First-principles data

r2SCAN run on trigonal Ba3Mg2Cu2P4 (P-3m1) finished: static dielectric constant κ = 17.6
r2SCAN and r2SCAN+rVV10 run on trigonal CaMg2Bi2 (P-3m1) finished: static dielectric constant κ = 16.7
r2SCAN run on rhombohedral SrAg6F8 (R-3) finished: static dielectric constant κ = 10.1
r2SCAN+U and HSE06 run on hexagonal BaMnSi3O9 (P-6c2) finished: static dielectric constant κ = 8.5
r2SCAN and r2SCAN+rVV10 run on CsErS2 (P63/mmc) finished: static dielectric constant κ = 11.2
r2SCAN run on tetragonal FeGa3 (P4_2/mnm) finished: static dielectric constant κ = 39.7
r2SCAN and r2SCAN+rVV10 run on rhombohedral NaLaSe2 (R-3m) finished: static dielectric constant κ = 13.4
r2SCAN and r2SCAN+rVV10 run on triclinic SbOF3 (P-1) finished: static dielectric constant κ = 5.5
r2SCAN run on KIO2F2 (Pca21) finished: static dielectric constant κ = 6.2
r2SCAN+U and HSE06 run on monoclinic Sr8V6O19 (C2) finished: static dielectric constant κ = 23.6
r2SCAN+U and HSE06 run on rhombohedral MgTi2VO6 (R3) finished: static dielectric constant κ = 25.8
r2SCAN and HSE06 run on triclinic Cu3(PO4)2 (P-1) finished: static dielectric constant κ = 7.5 [measured: static permittivity = 7.33 (polycrystal, microwave measurement at 10.18 GHz)]
r2SCAN run on orthorhombic Na2WO2F4 (Pbcn) finished: static dielectric constant κ = 5.7
r2SCAN run on monoclinic BaO2 (P2_1/c) finished: static dielectric constant κ = 11.5 [measured: BaO2 (I4/mmm): static permittivity = 10.7 (298 K, at 2 MHz)]
r2SCAN+U and HSE06 run on monoclinic CrSO4·3H2O (Cc) finished: static dielectric constant κ = 5.8
r2SCAN and r2SCAN+rVV10 run on monoclinic K2NaBP2 (C2/m) finished: static dielectric constant κ = 8.2
r2SCAN run on monoclinic SrPO3F (P2_1/c) finished: static dielectric constant κ = 7.2
PBEsol+U run on MnSnRuO6 (P42nm) finished: static dielectric constant κ = 18.2
r2SCAN and r2SCAN+rVV10 run on cubic PbTe2 (Pa-3) finished: static dielectric constant κ = 25.6
r2SCAN+U and HSE06 run on groutite (MnO(OH)) finished: static dielectric constant κ = 9.2
r2SCAN and r2SCAN+rVV10 run on hexagonal Rb3As (P6_3/mmc) finished: static dielectric constant κ = 13.6
r2SCAN+U and HSE06 run on tetragonal TmCrO4 (I4_122) finished: static dielectric constant κ = 14.2
PBEsol+U run on monoclinic Fe5O7 (Cm) finished: static dielectric constant κ = 48.0
r2SCAN run on Sr2Mg(BO3)2 (C2/m) finished: static dielectric constant κ = 10.1
r2SCAN run on Sc2Se2S (C2/m) finished: static dielectric constant κ = 22.6
r2SCAN and HSE06 run on d-type KCuF3 finished: static dielectric constant κ = 6.7
r2SCAN and r2SCAN+rVV10 run on monoclinic Y2Cl3 (C2/m) finished: static dielectric constant κ = 9.8
r2SCAN and r2SCAN+rVV10 run on orthorhombic Bi2O2(TeO3) (Aem2) finished: static dielectric constant κ = 31.3 [measured: static permittivity = 70 (single crystal, along b, 295 K, AC dielectric measurement)]
r2SCAN and r2SCAN+rVV10 run on orthorhombic KAuSe (Cmcm) finished: static dielectric constant κ = 7.9
r2SCAN run on LiSr3SbO6 (R-3c) finished: static dielectric constant κ = 14.1
r2SCAN+U and HSE06 run on tetragonal Cs2MnF5 (P4/mmm) finished: static dielectric constant κ = 5.6
r2SCAN and r2SCAN+rVV10 run on trigonal Pt3P2S8 (P-3m1) finished: static dielectric constant κ = 6.7